Simulation summary

formula; space group; system; functional; V/N [Å3/atom]; expt.
iridium ditelluride; C2/m; +2% biaxial strain parallel to (001); PET-MAD-S 1.6 (machine-learned potential); 24.8; unstrained IrTe2 (C2): volume = 23.77 Å³/atom (100 K, diffraction)
NaAg3Li4S4; P-43m; +1% biaxial strain in the (001) plane; DFT (PBE); 18.7; -
Y2ScAlO6; P-6m2; -; DFT (r2SCAN); 12.7; -
Zn5Sn; R32; at 10 GPa; DFT (LDA); 14.5; -
B2 AuZn; Pm-3m; -; DFT (PBE); 16.1; volume = 16.23 Å³/atom (diffraction)
CdMnSb2; P4/nmm; -; DFT (PBEsol); 22.5; -
LaMnO3; Pm-3m; at 6 GPa; DFT (PBE); 11.5; LaMnO3 (Pnma) at ambient pressure: volume = 12.24 Å³/atom (diffraction)
NaC8; Fddd; -; PET-OMAD-S (machine-learned potential); 10.7; -